{"formula": "Nb₂GeO₆", "sg": "Cc, monoclinic", "case": "vanadium atom occupying a Nb lattice site (site 2 of 2), sublattice concentration 1/8", "xc": "r²SCANh", "computed largest Eg near the Fermi energy [eV]": 2.209, "computed E_gap (HOMO-LUMO) [eV]": 2.209}
{"formula": "PtSe₂", "case": "Ga atom occupying a Pt lattice site in a sheet, sublattice concentration 1/12", "xc": "r2SCAN", "computed largest Eg near the Fermi energy [eV]": 1.500, "computed E_gap (HOMO-LUMO) [eV]": 0.000}
{"formula": "SnSrO₃", "sg": "Imma, orthorhombic", "case": "Y atom occupying a Sr lattice site, sublattice concentration 1/6", "xc": "HSE06", "computed largest Eg near the Fermi energy [eV]": 3.099, "computed E_gap (HOMO-LUMO) [eV]": 0.000, "expt.": "undoped SnSrO3 (Pnma): band gap 4.0 eV (approximate value)"}
{"formula": "rutile TiO₂", "case": "La atom occupying a Ti lattice site, x_La = 25%", "xc": "r2SCAN", "computed largest Eg near the Fermi energy [eV]": 1.721, "computed E_gap (HOMO-LUMO) [eV]": 1.024, "expt.": "undoped TiO2 (rutile, P42/mnm): band gap 3.03 eV"}
{"formula": "Ti₃Sr₄O₁₀", "sg": "I4/mmm, tetragonal", "case": "Zr atom occupying a Sr lattice site (9-fold site), x_Zr = 12.5%", "xc": "DD-r²SCANH", "remark": "doubtful: the moment doesn't fit the electron count, so bands are partly filled on this k-mesh", "computed largest Eg near the Fermi energy [eV]": 3.171, "computed E_gap (HOMO-LUMO) [eV]": 0.000, "net μ_spin per cell [μ_B]": 1.5, "highest spin moment of any atom [μ_B]": 0.368, "expt.": "Ti3Sr4O10 (I4/mmm): band gap 3.39 eV (film, 49.3 nm, in the basal plane, ellipsometry and reflectivity)"}
{"formula": "InGa2AlP4", "sg": "I-4", "case": "Se substituting for P, 1 in 16", "xc": "HSE06", "computed largest Eg near the Fermi energy [eV]": 2.016, "computed E_gap (HOMO-LUMO) [eV]": 0.000}
{"formula": "wolframite WNiO₄", "case": "Fe atom occupying a Ni lattice site, sublattice concentration 1/4", "xc": "PBE0-1/3", "remark": "doubtful", "computed largest Eg near the Fermi energy [eV]": 2.879, "expt.": "undoped WNiO4 (wolframite, P2/c): band gap 2.97 eV"}
{"formula": "Al₂TiCl₈", "sg": "C2/c, monoclinic", "case": "Nb atom occupying a Ti lattice site, sublattice concentration 1/4", "xc": "HSE06+D3(BJ)", "computed largest Eg near the Fermi energy [eV]": 2.851, "computed E_gap (HOMO-LUMO) [eV]": 2.851, "net μ_spin per cell [μ_B]": 9, "highest spin moment of any atom [μ_B]": 2.177}
{"formula": "Ag₂ThNa₂Se₄", "sg": "C2/m, monoclinic", "case": "Cd atom occupying a Na lattice site, sublattice concentration 1/8", "xc": "mBEEF", "computed largest Eg near the Fermi energy [eV]": 0.655, "computed E_gap (HOMO-LUMO) [eV]": 0.000}
{"formula": "BiY₃O₆", "sg": "R3̄, rhombohedral", "xc": "HSEsol", "computed largest Eg near the Fermi energy [eV]": 3.767, "computed E_gap (HOMO-LUMO) [eV]": 3.767}
{"formula": "AlGa₂P₂As", "sg": "P3m1, trigonal", "case": "neutral P antisite on the As site (next to 1 Al and 3 Ga), periodic cell with 36 atoms", "xc": "LDA", "computed largest Eg near the Fermi energy [eV]": 1.295, "computed E_gap (HOMO-LUMO) [eV]": 1.295}
{"formula": "HPbOI", "sg": "Pnma, orthorhombic", "case": "Sb atom occupying a Pb lattice site, x_Sb = 25%", "xc": "HSE06", "computed largest Eg near the Fermi energy [eV]": 1.221, "computed E_gap (HOMO-LUMO) [eV]": 1.221, "net μ_spin per cell [μ_B]": 1}
{"formula": "Ta₂TiMgO₈", "sg": "C2, monoclinic", "case": "Bi atom occupying a Ti lattice site, sublattice concentration 1/4", "xc": "r2SCAN", "computed largest Eg near the Fermi energy [eV]": 1.787, "computed E_gap (HOMO-LUMO) [eV]": 0.327}
{"formula": "Sn₃O₄", "sg": "P2₁/c, monoclinic", "case": "Se atom occupying a Sn lattice site (6-fold site), sublattice concentration 1/12", "xc": "DSH", "computed largest Eg near the Fermi energy [eV]": 2.296, "computed E_gap (HOMO-LUMO) [eV]": 2.296, "expt.": "Sn3O4 (P21/c): band gap 2.61 eV (nanostructure, diffuse reflectance)"}
{"formula": "CdI2-type SiS₂", "case": "Ga atom occupying a Si lattice site, sublattice concentration 1/9", "xc": "r²SCAN+D3(BJ)-ATM+SOC", "computed largest Eg near the Fermi energy [eV]": 1.553, "computed E_gap (HOMO-LUMO) [eV]": 0.000}
{"formula": "langasite-type Sr₃Fe₃Si₂NbO₁₄", "case": "Sb atom occupying a Si lattice site, sublattice concentration 1/6", "xc": "r²SCAN+rVV10", "remark": "not the ground state", "computed largest Eg near the Fermi energy [eV]": 1.563, "computed E_gap (HOMO-LUMO) [eV]": 0.000}